Calculated properties

Q: What does PET-OMat-S (machine-learned potential) give for CuMgSe2 (space group R3m) (+2% uniaxial strain along [0001], other dimensions held)?
A: The strain energy is 2.234 meV/atom and the axial stress under uniaxial loading (tensile positive) is 1.460 GPa.

Task: estimate the HSE03 result for Ga3PAsSb (space group Imm2).
Answer: calculated energy gap 0.73 eV

Task: estimate the PET-OMat-S (machine-learned potential) result for ZrVN2 (space group Pmm2).
Answer: lowest Γ-point phonon frequency excluding acoustic modes (imaginary reported as negative) 222.2 1/cm

Task: estimate the LDA result for Ni2GeSi (space group P21/m) (+1.2% isotropic strain within the (001) plane).
Answer: density of states within about 0.2 eV of the Fermi energy 0.263 states/eV per atom

Q: What does PW91 give for marcasite-type RuAs2 (+2.4% isotropic strain within the (001) plane)?
A: The lowest Γ-point phonon frequency excluding acoustic modes (imaginary reported as negative) is 119.7 1/cm.

Task: estimate the LDA result for Ba2HfZrO6 (space group P4/mmm).
Answer: V/N 14.1 A^3/atom

Q: What does PBEsol give for BaSr4 (space group R-3m)?
A: The density of states within about 0.2 eV of the Fermi energy is 1.304 states/eV per atom.

Q: What does WC give for Cd3Te3O10 (space group P21) (remark: doubtful: it includes the strain energy of another functional's geometry)?
A: The ΔHf is -1.11 eV per atom.

Q: What does HSE06@PBE give for Mg6SeSTe4 (space group P3)?
A: The calculated direct band gap is 2.777 eV.

Task: estimate the HSE06@PBE result for a 2D sheet of BiSb3Se2Te4 (uniaxially strained by +1% along a shortest lattice vector).
Answer: calculated energy gap 0.99 eV

Task: estimate the PBE result for SrF2 (space group Pnma).
Answer: lowest Γ-point phonon frequency excluding acoustic modes (imaginary reported as negative) 51.37 1/cm, orientationally averaged electronic relative permittivity εr,∞ 2.373 and long-wavelength refractive index n∞ averaged over polarisation directions 1.540
In the lab, it shows a refractive index of 1.482 (at 589 nm, cation coordination 9, mean if anisotropic). In the lab, SrF2 (fluorite, Fm-3m) shows an electronic permittivity of 2.07.

Task: estimate the HSE06@PBE result for HP3-SiS2 (+1.6% isotropic strain within the (001) plane).
Answer: calculated energy gap 4.42 eV

Task: estimate the r²SCAN result for AlGaN2 (space group P3m1) (-2% isotropic strain within the (11-20) plane).
Answer: (11-20) out-of-plane strain 1.365 %

Task: estimate the GLLB-SC result for a 2D sheet of PbCdBr4 (biaxial in-plane strain ε = +1%).
Answer: calculated direct band gap 5.094 eV

Task: estimate the PET-OMAD-S (machine-learned potential) result for ZnPb2 (space group I4/mcm).
Answer: lowest Γ-point phonon frequency excluding acoustic modes (imaginary reported as negative) 34.62 1/cm

Q: What does PBEsol give for Pb5Se4Te (space group C2/m) (remark: doubtful: the gap is so narrow that the bands may be inverted)?
A: The CBM effective mass is 0.10 m_0.

Task: estimate the PBEsol result for GaAl2P2As (space group Imm2) (remark: without LO-TO splitting).
Answer: top zone-centre optical mode 433 1/cm

Task: estimate the Stillinger-Weber (force field) result for CdHgSe2 (space group R3m) (-3% isotropic strain within the (0001) plane).
Answer: strain energy 16.43 meV/atom and average in-plane normal stress (+ tensile, − compressive) -3.246 GPa

Q: What does HSE06@PBE give for In2AlGaP4 (space group Pm)?
A: The calculated direct band gap is 1.665 eV.

Q: What does WC give for Fe4Ni (space group Fmmm) (ε_biax = +2% in the (001) plane, all other strains zero)?
A: The total magnetic moment per atom is 2.09 μB per atom.
When unstrained Fe0.8Ni0.2 (alloy) is measured, the saturation moment per atom is 2.22 μB.

Task: estimate the PBE result for Sr4ScNbO8 (space group C2/m) (uniaxial [010] strain of -0.5%).
Answer: V/N 14.9 A^3/atom

Q: What does PET-OMat-S (machine-learned potential) give for Zn2GeSiN4 (space group P21) (+1.5% isotropic strain within the (100) plane)?
A: The V/N is 11.4 A^3/atom.

Q: What does PBEsol give for V4GeSn3 (space group P2/m) (remark: doubtful)?
A: The spin polarization around the Fermi energy is -0.07 % and the largest single-site spin moment (m_max) is 0.179 μB.

Task: estimate the mBJ result for ScGaO3 (space group R3c).
Answer: CBM effective mass 0.68 m_0

Q: What does PBE give for Ga4AlAsPSb3 (space group Cm) (uniaxial [001] strain of +1.5%)?
A: The longest As–X distance (X = first-shell neighbor) is 2.550 Å and the avg. transverse strain εT is -0.257 %.

Task: estimate the TPSS result for SiSn (space group P63mc) (+1% isotropic strain within the (0001) plane).
Answer: strain energy 2.371 meV/atom and average in-plane normal stress (+ tensile, − compressive) 1.307 GPa

Task: estimate the PBE result for ZnSnN2 (space group R3m).
Answer: V/N 14.1 A^3/atom

Task: estimate the r²SCAN result for ZrTiN2 (space group P4/mmm).
Answer: V/N 10.9 A^3/atom

Q: What does LDA give for WMoSe4 (space group P-6m2) (+2.4% isotropic strain within the (0001) plane)?
A: The calculated direct band gap is 1.153 eV.
When unstrained WMoSe4 (alloy, P63/mmc) is measured, the smallest direct gap is 1.56 eV (optical absorption at room temperature).

Q: What does r²SCAN give for TaC (space group F-43m)?
A: The ΔHf is -0.26 eV per atom.
When TaC (Fm-3m) is measured, the formation enthalpy is -143.6 kJ/mol (298 K).

Task: estimate the LDA result for ZnSiN2 (space group R3m) (at 10 GPa).
Answer: calculated energy gap 0.97 eV

Task: estimate the MACE-MPA-0 (machine-learned potential) result for Pt2CoCu9 (space group P4/mmm).
Answer: ΔHf -0.04 eV per atom